First-principles data

Q: What does r2SCAN+U shifted to the HSE06 gap give for Zn4Mn5Te3O18 [C2/c]?
A: The refractive index at 589 nm (at 8° from c) is 2.01, the refractive index at 589 nm (nearly perpendicular to the bc plane) is 2.04 and the refractive index at 589 nm (along b) is 2.06.

Task: estimate the r2SCAN+rVV10 shifted to the HSE06 gap result for orthorhombic TlGdZnS3 [No. 63].
Answer: refractive index at 589 nm (along a) 2.67, refractive index at 589 nm (along b) 2.60 and refractive index at 589 nm (along c) 2.61

Task: estimate the r2SCAN+U+rVV10 shifted to the HSE06 gap result for monoclinic TiCl3 [No. 12].
Answer: refractive index at 589 nm (at 25° from c) 1.92, refractive index at 589 nm (along b) 1.98 and refractive index at 589 nm (at 25° from a) 2.10
Experimentally, TiCl3 (P63/mcm) has a refractive index of 1.85 (at 700 nm, optical interference during film growth).

Q: What does r2SCAN shifted to the HSE06 gap give for trigonal CsRhCdH6 [No. 149]?
A: The refractive index at 589 nm (across c) is 2.05 and the refractive index at 589 nm (along c) is 1.91.

Q: What does r2SCAN+U shifted to the HSE06 gap give for triclinic Bi2V3(PO4)6 [No. 1]?
A: The refractive index at 589 nm (at 13° from a) is 1.98, the refractive index at 589 nm (at 42° from c) is 2.13 and the refractive index at 589 nm (at 32° from b) is 2.57.

Task: estimate the r2SCAN shifted to the HSE06 gap result for monoclinic CuPdF4 [No. 7].
Answer: refractive index at 589 nm (at 20° from c) 1.77, refractive index at 589 nm (along b) 1.80 and refractive index at 589 nm (at 23° from a) 1.85

Q: What does r2SCAN+rVV10 shifted to the HSE06 gap give for K2AcBiS4 [P2/m]?
A: The refractive index at 589 nm (perpendicular to the ab plane) is 2.43, the refractive index at 589 nm (along a) is 2.61 and the refractive index at 589 nm (along b) is 2.70.

Task: estimate the r2SCAN shifted to the HSE06 gap result for trigonal Tl2TiF6 [No. 164].
Answer: refractive index at 589 nm (across c) 1.84 and refractive index at 589 nm (along c) 1.81

Q: What does r2SCAN shifted to the HSE06 gap give for monoclinic ZnZrNb2O8 [No. 3]?
A: The refractive index at 589 nm (along b) is 2.18, the refractive index at 589 nm (at 29° from c) is 2.27 and the refractive index at 589 nm (at 30° from a) is 2.32.

Q: What does r2SCAN shifted to the HSE06 gap give for hexagonal AuCr2HS4 [No. 187]?
A: The refractive index at 589 nm (across c) is 2.96 and the refractive index at 589 nm (along c) is 3.27.

Q: What does r2SCAN+rVV10 shifted to the HSE06 gap give for orthorhombic Rb2LiLuSb2 [No. 72]?
A: The refractive index at 589 nm (along a) is 2.94, the refractive index at 589 nm (along b) is 2.80 and the refractive index at 589 nm (along c) is 3.22.

Task: estimate the r2SCAN shifted to the HSE06 gap result for rhombohedral Y3O3S [No. 148].
Answer: refractive index at 589 nm (across c) 3.08 and refractive index at 589 nm (along c) 3.10

Task: estimate the r2SCAN shifted to the HSE06 gap result for Sr4PbO6 [R-3c].
Answer: refractive index at 589 nm (across c) 1.99 and refractive index at 589 nm (along c) 2.01

Task: estimate the r2SCAN shifted to the HSE06 gap result for trigonal NaLiNpF6 [No. 163].
Answer: refractive index at 589 nm (across c) 1.50 and refractive index at 589 nm (along c) 1.46

Q: What does r2SCAN+rVV10 shifted to the HSE06 gap give for monoclinic PbSe2 [No. 12]?
A: The refractive index at 589 nm (along b) is 3.31, the refractive index at 589 nm (along c) is 3.55 and the refractive index at 589 nm (perpendicular to the bc plane) is 4.15.

Q: What does r2SCAN+rVV10 shifted to the HSE06 gap give for trigonal Cu2Pt(NH3)2(CN)6 [No. 164]?
A: The refractive index at 589 nm (across c) is 1.94 and the refractive index at 589 nm (along c) is 1.78.